monoclinic Cu7Zn in P2/m was studied in MACE-MPA-0 (machine-learned potential), where its bulk modulus K equals 124 GPa. Al2PAs in P-4m2 (on the lattice of Ga2PAs) was studied in GFN1-xTB (tight binding), where its bulk modulus K equals 46 GPa. Within LDA, trigonal K2AgBr3 in P-3m1 is found to have a bulk modulus K of 30 GPa. Measurements on GeO2 (rutile type, P42/mnm) at ambient pressure find a bulk modulus of 250 GPa. rutile GeO2 in P42/mnm (P = 5 GPa) was studied in PBEsol, where its bulk modulus K equals 257 GPa. Within PET-MAD-S 1.6 (machine-learned potential), rhombohedral AgYS2 in R-3m is found to have a bulk modulus K of 83 GPa. ilmenite KSbO3 was studied in PBE, where its bulk modulus K equals 63 GPa. tetragonal IrCuAl2 in P4/mmm was studied in PET-OMat-S (machine-learned potential), where its bulk modulus K equals 159 GPa. Within RPBE, tetragonal ordered Cd0.5Hg0.5S in P-4m2 is found to have a bulk modulus K of 47 GPa. Within PET-OMat-S (machine-learned potential), monoclinic Ge2BiSb3Te8 in Cm is found to have a bulk modulus K of 31 GPa. Experimentally, MgSe (Fm-3m) has a bulk modulus of 62.8 GPa (powder, energy-dispersive X-ray diffraction under pressure). rock-salt MgSe was studied in PBEsol, where its bulk modulus K equals 65 GPa. tetragonal Pd5CaSe in P4/mmm was studied in MACE-MPA-0 (machine-learned potential), where its bulk modulus K equals 95 GPa. Experiment gives Mo (Im-3m) a bulk modulus of 272.5 GPa (300 K). Within EAM (force field), body-centered cubic Mo is found to have a bulk modulus K of 261 GPa. PbSiO4 in Cmmm was studied in LDA, where its bulk modulus K equals 219 GPa. Within MEAM (force field), MnFeNi6 in P4/mmm is found to have a bulk modulus K of 181 GPa. Within PET-OMat-S (machine-learned potential), tetragonal Pt2LaZn in P4/mmm is found to have a bulk modulus K of 104 GPa. Within PBE, cubic perovskite SrHfO3 is found to have a bulk modulus K of 162 GPa.